Computed values

YAlN2 (P-6m2); DFT-PBEsol; elastic constant C13: 84.56 GPa; elastic constant C33: 298.1 GPa; elastic constant C44: 118.1 GPa; Poisson's ratio (Hill average): 0.344
PtWSe4 (P3m1); rev-vdW-DF2; formation energy: -0.26 eV per atom
GeSi2C2 (R3m); DFT (LDA) (remark: doubtful: it includes the strain energy of another functional's geometry); formation energy: 0.58 eV per atom
HfZrO4 (Pmma); PBE+U; electron effective mass: 0.87 electron masses
ordered ZnS0.2Te0.8 (R3m); DFT-PBE; calculated smallest direct gap: 0.491 eV
Al2B2N3As (P-6m2); DFT-r2SCAN; calculated smallest direct gap: 0.819 eV
PdAu2 (Cmcm); DFT-PBE; volume: 17.0 Å³ per atom
InSbTe3, 2D sheet; PET-OMat-S+D3(BJ) (machine-learned potential); mean in-plane Young's modulus of the sheet: 48.68 N/m
ordered Hf0.5Zr0.5Se2 (P-4m2); DFT-PBE; density: 6.735 g/cm³; mean distance to the nearest neighbour: 2.686 Å; lattice constant a: 4.629 Å; lattice constant c: 6.737 Å; mean distance from the Se site to its 2 nearest neighbours: 2.686 Å
Sr2BiNbO6 (I4/m); mBJ; electron effective mass: 0.67 electron masses
ZrGa3 (I4/mmm); DFT-PBE; volume: 17.6 Å³ per atom; vs expt.: volume = 17.21 Å³/atom (diffraction)
InAuO (P4_222); DFT-r2SCAN (remark: doubtful); mean distance from the Au site to its 2 nearest neighbours: 2.028 Å
SrHfZn2 (P4/mmm), under uniaxial strain of +1% in the [001] direction; DFT-PBE; calculated band gap: 0.00 eV
Sn (Pm-3m); DFT-PBE; volume: 29.3 Å³ per atom; vs expt.: Sn (I41/amd): volume = 27.05 Å³/atom (diffraction)
ordered SnS0.5Se0.5 (R-3m); PET-OMat-S (machine-learned potential); volume: 26.4 Å³ per atom
CoPt2NiGe4 (Pm), -0.8% uniaxial strain along [100]; DFT-PBEsol; density of states within about 0.2 eV of the Fermi level: 0.368 states/eV per atom; energy relative to the unstrained cell: 0.435 meV/atom; uniaxial stress, positive in tension: -1.185 GPa